First-principles data

[GGA-PBE] Al4PAs3 [Amm2], in the unit cell of Ga4PAs3: electron effective mass = 0.31 m_0
[PBE+U] hafnium tin oxide (HfSnO4) [Pmc2_1], in the unit cell of HfTiO4: electron effective mass = 0.68 m_0
[r²SCAN] rock-salt potassium iodide: B0 = 12 GPa [measured: bulk modulus 12.3 GPa (single crystal, 298 K, from single-crystal elastic constants)]
[GGA-PBE] TaWC2 [R-3m], +2.4% uniaxial strain along [1-100]: unit-cell parameter a = 3.188 Å, c-axis length = 15.19 Å, ρ_calc = 14.71 g/cm³, ⟨dNN⟩ = 2.211 Å, shortest Ta nearest-neighbour distance = 2.225 Å, longest Ta bond length in the first coordination shell = 2.247 Å
[PBE+D3(BJ)] CrI2 (chromous iodide) [P2_1], uniaxial strain ∥ [100]: -1%: total magnetic moment per atom = 0.00 μB per atom
[GGA-PBEsol] GaBP2 [P3m1]: B0 = 112 GPa
[rev-vdW-DF2] MoWSe2Te2 [P3m1], +3% (0001) biaxial strain, out-of-plane dimension fixed: ⟨dNN⟩ = 2.636 Å, shortest Se nearest-neighbour distance = 2.582 Å, longest Se bond length in the first coordination shell = 2.586 Å
[GGA-PBEsol] Cd3SSe2 [I-4m2]: hole effective mass (harmonic mean over directions) = 0.183 m_0
[GGA-PBEsol] MnNbAs2 [P-3m1], -1% biaxial strain in the (0001) plane: density of states within about 0.2 eV of the Fermi energy = 0.561 states/eV per atom, mean Fermi velocity ⟨vF⟩ = 3.010 10⁵ m/s, DOS spin polarization near EF = -16.70 %, largest single-site spin moment (m_max) = 2.156 μB, elastic strain energy = 1.481 meV per atom, mean biaxial stress (tension positive) = -1.400 GPa
[HSE06@PBE] SiO2 (silicon(IV) oxide) [C222_1], uniaxial strain ∥ [001]: +2%: computed band gap = 7.44 eV [measured: unstrained SiO2 (amorphous, fused silica): band gap 9.0 eV (298 K)]
[LDA] magnesium zinc arsenide (MgZn5As4) [P-42m] (remark: doubtful): density of states within about 0.2 eV of the Fermi energy = 0.184 states/eV per atom
[PET-MAD-S 1.6 (machine-learned potential)] CGeSi4 [Imm2]: frequency of the lowest Γ-point optical mode (negative values denote imaginary frequencies) = 124.8 cm^-1
[r²SCAN+rVV10] Ta2PtNiSi2 [P21/m] (remark: doubtful: it includes the strain energy of another functional's geometry): formation energy = -0.75 eV per atom
[PET-OMat-S (machine-learned potential)] Sr2AlVO6 [P4/mmm]: B0 = 160 GPa
[PET-OMat-S (machine-learned potential)] In4AsSb2P [Pm]: formation energy = -0.13 eV per atom
[GGA-PBEsol] titanium tantalum niobium carbide (TiTaNbC3) [P-3m1], P = 8 GPa: average volume per atom = 10.4 Å3/atom
[HSE06@PBE] gallium aluminum nitride (GaAlN2) [P3m1], -3.6% (0001) biaxial strain, out-of-plane dimension fixed: computed band gap = 4.20 eV
[r²SCAN] indium gallium aluminum arsenide (In2GaAlAs4) [Cm]: formation energy = -0.46 eV per atom
[LDA] intermetallic Cr2CoPd [P4/mmm] (remark: doubtful): density of states within about 0.2 eV of the Fermi energy = 1.235 states/eV per atom, mean Fermi velocity ⟨vF⟩ = 2.322 10⁵ m/s
[MEAM (force field)] TiCo [Pm-3m], -1.5% biaxial strain in the (001) plane (remark: not the ground state): elastic strain energy = 5.533 meV per atom, mean biaxial stress (tension positive) = -4.644 GPa
[rigid-ion Morse (force field)] SnGe2SiO8 [Pmmn]: Γ-point frequency of the computational cell's topmost phonon branch = 996.7 cm^-1, E − E(Imm2 ordering) = -1.279 meV per atom
[GGA-PBEsol] calcium gold silicide (CaAu2Si2) [I4/mmm], in the unit cell of CaNi2Si2: c-axis resistivity scaling figure of merit (ρ0λ) = 10.43 10⁻¹⁶ Ω m²
[LDA] NiCdO4 [Imma] (remark: without LO-TO splitting): top zone-centre optical mode = 831 cm^-1
[MACE-MPA-0+D3(BJ) (machine-learned potential)] lanthanum lead titanium oxide (La2PbTiO6) [R-3], (0001) biaxial strain, ε = +2.4%: average volume per atom = 15.3 Å3/atom
[r²SCAN] Ni2Bi3 [P-3m1] (remark: doubtful: it includes the strain energy of another functional's geometry): formation energy = 0.20 eV per atom
[MACE-MPA-0+D3(BJ) (machine-learned potential)] InSbSe2Te [R3m], +2% (0001) biaxial strain, out-of-plane dimension fixed (remark: without LO-TO splitting): top zone-centre optical mode = 191 cm^-1
[LDA] CoSbS (cobalt sulfoantimonide) [P2_13], uniaxial strain ∥ [001]: -1%: electron effective mass = 4.52 m_0
[SevenNet-l3i5+D3(BJ) (machine-learned potential)] calcium indium telluride (CaIn2Te4) [I-4] (remark: without LO-TO splitting): top zone-centre optical mode = 174 cm^-1
[GGA-PBEsol] WMo2 [Fmmm], +1.5% uniaxial strain along [001]: longest Mo bond length in the first coordination shell = 2.743 Å, mean transverse normal strain = -0.454 %
[GGA-PBE] intermetallic PdNi2 [Immm]: average volume per atom = 12.5 Å3/atom
[LDA] M'-type yttrium orthotantalate: computed Eg^dir = 4.285 eV [measured: YTaO4 (C2/c): band gap 5.0 eV (transmittance)]
[PW91] intermetallic NiAuIn [P6_3/mmc], in the unit cell of NiCoIn: total magnetic moment per atom = 0.00 μB per atom